Simulation summary

elpasolite Cs2NaLuBr6 (Fm-3m) was studied in r2SCAN+rVV10, where its mean atomic volume equals 34.4 Å³/atom.
Within r2SCAN+rVV10, CsTmZnTe3 (Cmcm) is found to have a density of 5.95 g/cm3 and a decomposition energy (negative if stable) of -26 meV atom⁻¹. When CsTmZnTe3 (Cmcm) is measured, the density is 5.955 g/cm³ (orthorhombic, 153 K, calculated from X-ray cell).
BaSn2As2 (P-3m1) was studied in r2SCAN meta-GGA, where its formation enthalpy equals -0.59 eV per atom.
Within an optimally tuned hybrid (PBE-based), RbGaSnTe4 (I222) is found to have a tuned fraction of short-range exact exchange of 32.5 % and a spread of the Wannier function used for tuning of 2.88 Å².
Ga$_2$(BO$_3$)F$_3$ (P2$_1$2$_1$2, no. 18) was studied in r2SCAN meta-GGA, where its density equals 5.03 g/cm3, its decomposition energy (negative if stable) equals 18 meV atom⁻¹ and its cohesive energy equals 5.16 eV per atom.
La2O2Br (P4/nmm) was studied in r2SCAN+rVV10, where its mean atomic volume equals 23.3 Å³/atom.
CaO$_2$ (C2/c, no. 15) was studied in r2SCAN meta-GGA, where its density equals 3.15 g/cm3, its decomposition energy (negative if stable) equals -2 meV atom⁻¹ and its cohesive energy equals 4.75 eV per atom. In experiments on CaO2 (I4/mmm), the density is 3.23 g/cm³.
CuFeSeS (Cmm2, no. 35) was studied in r2SCAN meta-GGA, where its maximum local magnetic moment equals 3.22 Bohr magnetons and its magnetisation μ$_{0M}$ equals 0.00 T.
Mn₂YB₂ (I4/mmm) was studied in r2SCAN meta-GGA, where its density equals 5.88 g/cm3, its cohesive energy equals 4.98 eV per atom and its density of states at the Fermi level equals 0.418 per eV per atom.
CuMnO$_2$ (C2/m, no. 12) was studied in r2SCAN+rVV10, where its calculated band-gap energy equals 0.85 eV.
LuHO (P4$_2$/mmc, no. 131) (start: r²SCAN) was studied in GW (G0W0@r2SCAN), where its calculated band-gap energy equals 4.58 eV.
LaIrAsO (P4/nmm, no. 129) was studied in r2SCAN meta-GGA, where its bulk modulus K equals 112 GPa.
TiNiBe$_2$ (R$\bar{3}$m, no. 166) was studied in r2SCAN meta-GGA, where its formation enthalpy equals -0.34 eV per atom.
Dy$_2$S$_3$ (R$\bar{3}$, no. 148) was studied in r2SCAN meta-GGA, where its mean atomic volume equals 26.3 Å³/atom. Measurements on Dy2S3 (Pnma) find a volume of 21.40 Å³/atom (diffraction).
Pt$_3$Cu$_9$Al$_4$ (P$\bar{4}$3m, no. 215) was studied in DFT (PBE), where its mean atomic volume equals 13.2 Å³/atom.
Ba$_3$SiO$_5$ (I4/mcm, no. 140) was studied in G0W0@r2SCAN, where its calculated difference between the direct and fundamental G0W0 band gaps without excitonic effects equals 0.03 eV.
ReC$_4$N$_3$ (R$\bar{3}$c, no. 167) was studied in r2SCAN meta-GGA, where its net magnetic moment μ equals 0.00 μB/atom.
Within r2SCAN meta-GGA, cubic MoC (Fm-3m) is found to have a rigidity modulus of 162 GPa and an elastic modulus of 422 GPa.
LiCuMnS$_2$ (Fdd2, no. 43) was studied in HSE06 hybrid DFT, where its formation enthalpy equals -0.99 eV per atom.
Within r2SCAN meta-GGA, KLiHfF6 (P4/nmm) is found to have a formation enthalpy of -3.69 eV per atom.
Zr$_3$Si$_2$B$_4$ (Cmmm, no. 65) was studied in DFT (PBE), where its rigidity modulus equals 99 GPa and its elastic modulus equals 253 GPa.
V4ReAs4 (I4/m) was studied in r2SCAN meta-GGA, where its net magnetic moment μ equals 0.00 μB/atom.
Sr2MnCuSi2 (P4/nmm) was studied in r2SCAN meta-GGA, where its mean atomic volume equals 22.6 Å³/atom.
BiCdO$_2$I (Cmcm, no. 63) was studied in r2SCAN+rVV10, where its mean atomic volume equals 20.6 Å³/atom.